Simulation summary

## CrGaB2O6 (space group R-3), V_Ga^0, 40-atom cell
GW (G0W0@r2SCAN) results
calculated gap between filled and empty levels: 1.810 eV

## Li2CuSn2, (001)-oriented film, about 10 Å thick, with In for the outermost Li
LDA results
work function: 4.53 eV

## GdPt2In (space group P63/mmc), (10-10) face, 11.8 Å film
GGA-PBEsol results
density of states within about 0.2 eV of the Fermi level: 0.599 states/eV per atom
spin polarisation near the Fermi level: -17.86 %
largest spin moment on one atom: 6.997 μB

## PbSnSSe (space group P2/m), Sn_S^0, 32-atom cell
r²SCAN results
mean outward shift of the defect site's first shell of neighbours: 0.028 Å
largest shift of a host atom: 0.236 Å

## Mg2SiO4 (space group Cmc21), Ir_Mg (4-fold site), 1 in 12
MACE-MPA-0 (machine-learned potential) results
substitution energy: 6.90 eV

## orthorhombic CsPbCl3 (space group Pnma)
r²SCAN results
lattice constant a: 8.049 Å
lattice constant b: 11.29 Å
lattice constant c: 7.836 Å
experimental value: a = 7.914 Å (powder XRD, on the paper's own axes)

## L12 Fe3Ni (space group Pm-3m)
EAM (force field) results
volume: 10.6 Å³/atom

## VCoAs (space group Pnma)
PBEsol+SOC results
net magnetic moment: 0.26 μB/atom

## Cs2KIrF6 (space group Fm-3m), (110) face, 12.8 Å film
BLYP results
surface energy: 0.38 J/m2

## Sc2TiRu3Si3 (space group Amm2), (010) face, 5.8 Å film
vdW-DF3-opt2 results
density of states within about 0.2 eV of the Fermi level: 0.886 states/eV per atom

## RbCl2 (space group P-1)
GGA-PBEsol results
volume: 34.7 Å³/atom

## Ru5Rh (space group R32), (10-10) face, 8.1 Å film
r2SCAN+D3(BJ) results
work function: 4.42 eV

## CaZrIr2 (space group P4/mmm)
LDA results
density of states within about 0.2 eV of the Fermi level: 0.343 states/eV per atom
mean Fermi velocity: 6.897 10⁵ m/s

## Cd5ZnSe6 (space group P1), Al_Cd (site 1 of 5), 1 in 10
PET-OMAD-S (machine-learned potential) results
substitution energy: -0.10 eV

## Y3ScO6 (space group R-3), Sr substituting for Sc (site 2 of 2), 1 in 4
r²SCAN results
lattice constant a: 9.600 Å
lattice constant c: 10.93 Å
mean distance from the doped site to its 6 nearest neighbours: 2.436 Å
change in volume per atom: 2.788 %

## lithiotantite (LiTa3O8)
GGA-PBEsol results
static dielectric constant: 28.6

## alpha-SrSiO3 (space group C2/c), K substituting for Sr (site 2 of 2), 1 in 6
r²SCAN results
net spin moment of the cell: 1 μB
largest spin moment on one atom: 0.102 μB

## InAl4GaTe3Se3 (space group Cm)
optB88-vdW results
remark: doubtful: it includes the strain energy of another functional's geometry
formation energy: -0.58 eV/atom

## PdAu2Sn4 (space group C2/m), (010) face, 8.3 Å film
HSE results
remark: doubtful: it includes the strain energy of another functional's geometry
surface energy: 0.80 J/m2

## YBr3 (space group R-3), sheet, 4 layers
rVV10 results
hole mass (harmonic mean over directions): 5.269 m_e

## In2Se5 (space group P1), Bi_Se (site 4 of 5), 1 in 20
r2SCAN+D3(BJ) results
lattice constant a: 4.080 Å
lattice constant b: 7.998 Å
lattice constant c: 12.42 Å
mean distance from the doped site to its 2 nearest neighbours: 2.794 Å
change in volume per atom: 0.348 %

## La4YSe5 (space group I4/m), (001) face, 9.0 Å film
LDA results
remark: doubtful
density of states within about 0.2 eV of the Fermi level: 0.473 states/eV per atom

## InAl5N5As (space group P3m1), Sn_In, 1 in 4
GGA-PBEsol results
density of states within about 0.4 eV of the Fermi level: 0.097 states/eV per atom

## V15W (space group Cmmm)
AM05 results
density of states within about 0.4 eV of the Fermi level: 1.601 states/eV per atom